MnTe (P6$_{3}$/mmc, #194), +0.5% biaxial strain parallel to (11$\bar{2}$0) by DFT (PBEsol) => average Fermi velocity 3.265 10⁵ m/s, maximum spin magnetic moment on a single atom 3.598 μB, energy relative to the unstrained structure -0.017 meV/atom, mean biaxial stress (tension positive) 0.384 GPa [experiment: MnTe (P63/mmc): ordered moment = 4.62 μB (for Mn, at 2 K, by neutron diffraction, on a single crystal)]
LuIn$_{3}$ (Pm$\bar{3}$m, #221), -2.4% biaxial strain parallel to (001) by DFT (PBEsol) (remark: doubtful) => average Fermi velocity 6.953 10⁵ m/s
NiAs-type AuSn, -4.5% biaxial strain parallel to (11$\bar{2}$0) by SCAN (remark: doubtful) => average Fermi velocity 10.71 10⁵ m/s
TiNbN$_{2}$ (P4/mmm, #123) by rev-vdW-DF2 (remark: doubtful) => average Fermi velocity 7.419 10⁵ m/s